DFT results

Cu2O2Sr (No. 141), ε_[001] = +1%, uniaxial | DFT-HSE06 | calculated band gap 3.18 eV; vs expt.: unstrained Cu2O2Sr (I41/amd): band gap = 3.3 eV (298 K)
Li2LuO6I (R-3), at 8 GPa | AK13 | calculated band gap 3.86 eV
NaSSe2Tl (No. 8) | M06-HF | calculated band gap 5.85 eV
Ag2Bi2F4SSe (No. 38) | PBE0+SOC | calculated band gap 3.51 eV
Al4AsS3 (I4/mmm), +3.6% uniaxial strain along [001] | DFT-PBEsol | calculated band gap 0.00 eV
FeV3 (No. 223), biaxially strained by -2.25% in the (001) plane, cell otherwise fixed | r2SCAN+rVV10 | calculated band gap 0.00 eV
BaN3W (No. 12) | DFT-PBEsol | calculated band gap 1.14 eV
Al2GaInP2Sb2 (No. 3) | DFT-HSE06 | calculated band gap 0.95 eV
Ba2AuCu (Amm2) | DFT-HSE06 | calculated band gap 0.00 eV
MgAgAs-type GePtTi | PBEsol+DMFT | calculated band gap 0.88 eV
IGZO (No. 160), biaxially strained by -3% in the (0001) plane, cell otherwise fixed | r2SCAN0 | calculated band gap 4.26 eV; vs expt.: unstrained InGaZnO4 (R-3m): band gap = 3.27 eV (powder, optical gap)
As2CuGa3Te2 (No. 115), biaxially strained by +1% in the (110) plane, cell otherwise fixed | GW (G0W0 from r2SCAN) | calculated band gap 0.56 eV